Simulation summary

CdPb3Sn2S6 (Pm), at 3 GPa | SevenNet-0 (machine-learned potential) | average volume per atom: 24.2 Å3/atom
Pd₂Cu (I4/mmm), keeping the Au₂Cu lattice | MACE-MPA-0 (machine-learned potential) (remark: without LO-TO splitting) | highest phonon wavenumber at q = 0 (without LO–TO splitting): 153 cm-1
Ti2TaNbRu4 (P4/mmm) | GGA-PBEsol | density of states within about 0.2 eV of the Fermi energy: 0.971 states/eV per atom | shear modulus (VRH average): 76.12 GPa | Hill Young's modulus E_H: 207.3 GPa | single-crystal elastic constant C11: 360.6 GPa | single-crystal elastic constant C12: 177.4 GPa | single-crystal elastic constant C13: 211.0 GPa
rosiaite-type calcium metaantimonate, biaxially strained by -4.5% in the (0001) plane | GGA-PBEsol (remark: without LO-TO splitting) | highest phonon wavenumber at q = 0 (without LO–TO splitting): 672 cm-1
VRh (Cmmm), -0.8% uniaxial strain along [001] | SevenNet-l3i5 (machine-learned potential) (remark: without LO-TO splitting) | highest phonon wavenumber at q = 0 (without LO–TO splitting): 250 cm-1
Hg4Cu (I4/mmm) | DFT-LDA | density of states within about 0.2 eV of the Fermi energy: 0.348 states/eV per atom
CuMnSb (P4/nmm) | PBEsol+SOC | magnetization M: 0.61 μB per atom
NbRuNiAl (I4̄m2), pressurized to 4 GPa | PET-OMat-S (machine-learned potential) | lowest zone-centre optic mode frequency (negative when imaginary): 159.0 cm-1
InGaAlP₃ (P3m1) | GGA-PBEsol (remark: doubtful) | static relative permittivity: 12.5
ZnInGaZrN₄ (Pm) | r²SCAN | heat of formation: -0.62 eV/atom
Pt₃S₂Se₂Te₂ (P3m1) | r2SCAN+rVV10 | density of states within about 0.2 eV of the Fermi energy: 0.351 states/eV per atom
LaPt₄Al₃ (R3̄m) | SG4 | heat of formation: -1.05 eV/atom
Hf2TiS5Se (Cm) | r²SCAN (remark: doubtful) | electron effective mass: 0.68 m_0
1T-nickel ditelluride (P3̄m1) | DFT-LDA | average volume per atom: 21.4 Å3/atom; vs measured: volume 22.94 Å³/atom (diffraction)
Pb₃W₂N₆ (I4/mmm) | SevenNet-l3i5 (machine-learned potential) | shear modulus (VRH average): 27.23 GPa | Hill Young's modulus E_H: 75.53 GPa | single-crystal elastic constant C11: 172.1 GPa | single-crystal elastic constant C12: 142.3 GPa | single-crystal elastic constant C13: 75.17 GPa | single-crystal elastic constant C33: 123.5 GPa
Pb₂Sn₂SeTe₃ (R3̄m) | GGA-PBEsol | heat of formation: -0.36 eV/atom
Ir3Zn (P-6m2) | HSE12 | calculated bandgap energy: 0.00 eV
K₂OsO₂Br₃Cl (Fmm2) | r2SCAN+D3(BJ)-ATM | average volume per atom: 25.6 Å3/atom
Nb₄TiN₅ (Amm2) | WC (remark: doubtful: it includes the strain energy of another functional's geometry) | heat of formation: -1.39 eV/atom
Ti₃Ta₆MoW₂ (Immm) | EAM (force field) | compression modulus: 184 GPa
Ag₂HgSnS₂TeSe (Cm) | optPBE-vdW | largest normal-mode wavenumber at the simulation cell's Brillouin-zone center: 278.5 cm-1
CaZn₂In (Fm3̄m) | AM05 (remark: doubtful) | ⟨v_F⟩: 10.28 10⁵ m/s
Zn₄SSe₃ (R3m) | r²SCAN | unit-cell parameter a: 3.957 Å | cell length c: 38.79 Å | ρ: 5.023 g cm⁻³ | ⟨d_NN⟩: 2.405 Å
Na2Al2PoTe3 (Fmm2) | PET-MAD-S 1.6 (machine-learned potential) | shear modulus (VRH average): 8.44 GPa | Hill Young's modulus E_H: 22.74 GPa | largest normal-mode wavenumber at the simulation cell's Brillouin-zone center: 346.0 cm-1 | NaAlPo₂–NaAlTe₂ mixing energy (I4/mcm endmembers as reference): 3.863 meV/atom | Poisson's ratio (Voigt–Reuss–Hill average): 0.347 | longitudinal sound speed in the polycrystalline material: 2.741 km/s
Nb₃W (Pm3̄n) | GGA-PBEsol | lowest zone-centre optic mode frequency (negative when imaginary): 102.7 cm-1
Ca₂AuO₂I (R3̄m) | PET-MAD-S 1.6 (machine-learned potential) (remark: without LO-TO splitting) | highest phonon wavenumber at q = 0 (without LO–TO splitting): 605 cm-1
AlSbSiS (P3m1) | r2SCAN+D3(BJ) | electron effective mass: 0.48 m_0
Sc₃GaAlN₅ (R3m), -3% axial strain in the [0001] direction | GGA-PBEsol (remark: without LO-TO splitting) | highest phonon wavenumber at q = 0 (without LO–TO splitting): 776 cm-1
SrPdF₆ (Fm3̄m), biaxially strained by +3% in the (001) plane | r²SCAN | static relative permittivity: 5.1
YPSe₄ (P1̄), pressurized to 1 GPa | r2SCAN+D3(BJ) | lowest zone-centre optic mode frequency (negative when imaginary): 57.22 cm-1
Pt3Au6ZnHg2 (Cmm2), -1% biaxial strain in the (100) plane | r2SCAN+SOC | density of states within about 0.4 eV of the Fermi energy: 0.312 states/eV per atom
La₃GaO (Pm3̄m) | mBEEF (remark: doubtful: it includes the strain energy of another functional's geometry) | heat of formation: -1.49 eV/atom